DFT results

Formula & Space group & System & Theory & Result & measured \\
\hline
ordered Hf0.5Ti0.5O2 & P21212 & [100], [010] shear strain component = +4.5% & PBEsol & static relative permittivity 66.9 & unstrained Hf0.5Ti0.5O2 (alloy, Pbcn): static permittivity = 33 (293 K, dielectric measurement at 1 kHz) \\
Ti2TaNbSi8 & Cm & +1% uniaxial strain along [001] & PET-MAD-S 1.6 (machine-learned potential) & atomic volume 14.4 Å^3/atom & - \\
ordered Si0.5Ge0.25Sn0.25 & R3m & uniaxial strain ∥ [0001]: +0.5% & PBE & atomic volume 24.9 Å^3/atom & - \\
ordered Cd0.4Zn0.6S & R3m & (11-20) biaxial strain, ε_∥ = -3%, ε_⊥ = 0 & mBJ & hole effective mass (harmonic mean over directions) 0.731 m0 & - \\